DFT results

Crystal, Symmetry, expt., Functional, Atomic volume [Å3/atom]
MnGa4, #58, -, r²SCAN, 18.2
TlO(OH), #31, -, r²SCAN, 11.3
MnPd, #123, volume = 14.84 Å³/atom (diffraction), revTPSS, 14.2
TlTeSe2, #2, -, r2SCAN+rVV10, 30.5